Computed values

Task: estimate the r2SCAN+rVV10 result for chalcopyrite CdSnAs₂ (space group I4̄2d).
Answer: bulk modulus 58 GPa

Q: What does r²SCAN give for Co8H (space group P-3m1)?
A: The bulk modulus is 215 GPa.

Q: What does r²SCAN give for MgZr₃O (space group Cmcm)?
A: The bulk modulus is 109 GPa.

Task: estimate the r²SCAN result for MnP-type IrSi (space group Pnma).
Answer: bulk modulus 228 GPa

Task: estimate the r²SCAN result for Sc₂TeSe₂ (space group C2/m).
Answer: bulk modulus 49 GPa

Task: estimate the r²SCAN result for Hf5Si3 (space group P63/mcm).
Answer: bulk modulus 147 GPa

Task: estimate the r²SCAN result for half-Heusler FeTiTe.
Answer: bulk modulus 157 GPa

Q: What does r²SCAN give for RbGd₂CuTe₄ (space group Cmcm)?
A: The bulk modulus is 37 GPa.

Q: What does r²SCAN give for Sr₂MgH₆ (space group P3̄m1)?
A: The bulk modulus is 47 GPa.

Q: What does r2SCAN+rVV10 give for Al₂BiAs (space group I4̄2d)?
A: The bulk modulus is 60 GPa.

Q: What does r2SCAN+U give for Mn₂SiO₄ (space group Pnma)?
A: The bulk modulus is 129 GPa.
In the lab, it shows a bulk modulus of 128.8 GPa (ultrasonic resonance).

Q: What does r²SCAN give for Mn₅Ge (space group Cmmm)?
A: The bulk modulus is 73 GPa.

Task: estimate the r²SCAN result for Ti₃Tc₂Al (space group P4/mmm).
Answer: bulk modulus 168 GPa

Task: estimate the r2SCAN+rVV10 result for Na₂ZrBr₆ (space group R3̄).
Answer: bulk modulus 14 GPa

Q: What does r2SCAN+rVV10 give for Sr₃P₄ (space group Fdd2)?
A: The bulk modulus is 48 GPa.

Q: What does r²SCAN give for HgMoO4 (space group C2/c)?
A: The bulk modulus is 72 GPa.

Task: estimate the r²SCAN result for Ti₃ON₃ (space group I4̄3m).
Answer: bulk modulus 175 GPa

Q: What does r²SCAN give for YPtBi (space group F-43m)?
A: The bulk modulus is 97 GPa.

Task: estimate the r²SCAN result for perovskite HoCrO₃.
Answer: bulk modulus 214 GPa

Task: estimate the r²SCAN result for Hf₄CoAg (space group F4̄3m).
Answer: bulk modulus 134 GPa

Q: What does r²SCAN give for Mn₃FeGe₂ (space group Amm2)?
A: The bulk modulus is 97 GPa.

Q: What does r²SCAN give for Ti₃Si₂ (space group P4/mbm)?
A: The bulk modulus is 153 GPa.

Q: What does r²SCAN give for 6H-BaTcO3 (space group P63/mmc)?
A: The bulk modulus is 141 GPa.

Q: What does r2SCAN+rVV10 give for ZnGa2GeN4 (space group I-42m)?
A: The bulk modulus is 196 GPa.